L12 FePd3 in Pm-3m
functional: r2SCAN+D3
total magnetic moment per atom: 1.11 Bohr magnetons per atom
measured: saturation moment per atom = 1.1 μB (magnetic induction)